## Hf2PbBaO6 (space group Pmm2, #25), +1.6% axial strain in the [001] direction
HSE06@PBE results
computed band-gap energy: 4.96 eV

## Zn3GeO4 (space group Cm, #8)
r2SCAN+D3(BJ) results
remark: doubtful: the gap is so narrow that the bands may be crossed or inverted
computed band-gap energy: 0.12 eV

## ordered Si0.5Ge0.5 (space group Ama2, #40), -0.8% axial strain in the [100] direction
PET-MAD-S 1.6 (machine-learned potential) results
remark: without LO-TO splitting
highest optical phonon frequency at Γ: 478 1/cm
lab value: Si0.5Ge0.5 (diamond-type random alloy, Fd-3m): highest zone-centre phonon = 490 cm⁻¹ (film, 300 K, Raman scattering)

## ordered Ga0.75Al0.25As (space group P3m1, #156), P = 1 GPa
GFN1-xTB (tight binding) results
cell volume per atom: 23.0 Å³/atom

## wurtzite HgTe (space group P63mc)
WC results
compression modulus: 42 GPa
lab value: HgTe (zincblende, F-43m): bulk modulus = 44 GPa

## LiMg2Ag (space group Fm-3m), +1.5% uniaxial strain along [111]
r2SCAN+D4 results
cell volume per atom: 18.2 Å³/atom

## In3Mg3Si2 (space group Pm, #6)
PBE results
minimum first-shell distance around In: 2.734 Å
longest In bond length in the first coordination shell: 3.580 Å

## GaScO3 (space group R3c, #161), using the ScInO3 cell parameters
PBE results
computed band-gap energy: 2.55 eV

## Ta3NaO8 (space group Pmmn, #59), +2.4% axial strain in the [010] direction
PBEsol results
energy relative to the unstrained structure: 2.641 meV atom⁻¹
applied uniaxial stress (σ > 0 for tension): 2.622 GPa

## sphalerite-type cadmium telluride, (110) in-plane biaxial strain of +0.5%
TPSS results
cell volume per atom: 36.3 Å³/atom
lab value: unstrained CdTe (F-43m): volume = 34.01 Å³/atom (diffraction)

## ZrSnTe4 (space group P-3m1), -0.5% biaxial strain in the (0001) plane
r2SCAN+D3(BJ) results
cell volume per atom: 31.7 Å³/atom

## N-phase sodium niobate, -0.75% axial strain in the [0001] direction
PBE results
cell parameter a: 5.550 Å
lattice parameter c: 13.79 Å
calculated density: 4.438 g/cm3
average nearest-neighbor distance ⟨d_NN⟩: 2.003 Å
minimum first-shell distance around O: 1.893 Å
longest O bond length in the first coordination shell: 1.893 Å
lab value: unstrained NaNbO3 (R3c): a = 5.481, c = 13.685 Å (12 K, neutron powder diffraction); unstrained NaNbO3 (orthorhombic, Pbcm): density = 4.55 g/cm³

## ordered Mg0.5Zn0.5O (space group R-3m, #166), (0001) in-plane biaxial strain of -2%
mBJ results
conduction-band effective mass: 0.40 m_0

## NaFe3Ir4O12 (space group Immm)
PBE+U results
enthalpy of formation: -1.28 eV per atom

## ordered Sn0.2Si0.3Ge0.5 (space group I-4m2, #119), (100) in-plane biaxial strain of +1.5%
PBEsol results
energy relative to the unstrained structure: 4.402 meV atom⁻¹
average in-plane normal stress (+ tensile, − compressive): 1.931 GPa

## Ni7Hf4Ge6 (space group Im-3m, #229), (001) in-plane biaxial strain of +4.5%
SevenNet-0 (machine-learned potential) results
energy relative to the unstrained structure: 34.68 meV atom⁻¹
average in-plane normal stress (+ tensile, − compressive): 8.106 GPa

## β-lithium sulfate (space group P21/c, #14)
RPBE results
cell volume per atom: 13.2 Å³/atom
lab value: volume = 11.70 Å³/atom (diffraction)

## CaAgOF (space group P4/nmm)
PBE results
conduction-band effective mass: 0.39 m_0

## YIrC2 (space group Amm2), on the lattice of YCoC2
PBE results
electronic DOS in a window of about ±0.2 eV centered on the Fermi energy: 0.319 states/eV per atom
average Fermi velocity: 4.087 10⁵ m/s

## magnesium ferrite (MgFe2O4) (space group I41/amd, #141), (100) in-plane biaxial strain of +1.6%
PBEsol results
magnetic moment per atom: 0.01 μB per atom
lab value: unstrained MgFe2O4 (spinel, Fd-3m): saturation moment per atom = 0.157 μB

## Si2Ni (space group Fm-3m, #225)
r2SCAN results
electronic DOS in a window of about ±0.2 eV centered on the Fermi energy: 0.273 states/eV per atom
average Fermi velocity: 6.668 10⁵ m/s

## InCuAgNi3 (space group P-6m2, #187)
LDA results
remark: doubtful
electronic DOS in a window of about ±0.2 eV centered on the Fermi energy: 0.658 states/eV per atom

## Hg2EuO2F2 (space group P4/mbm, #127)
PBE+U results
enthalpy of formation: -2.03 eV per atom

## AuCoSi4 (space group R-3m, #166)
r2SCAN results
electronic DOS in a window of about ±0.2 eV centered on the Fermi energy: 0.334 states/eV per atom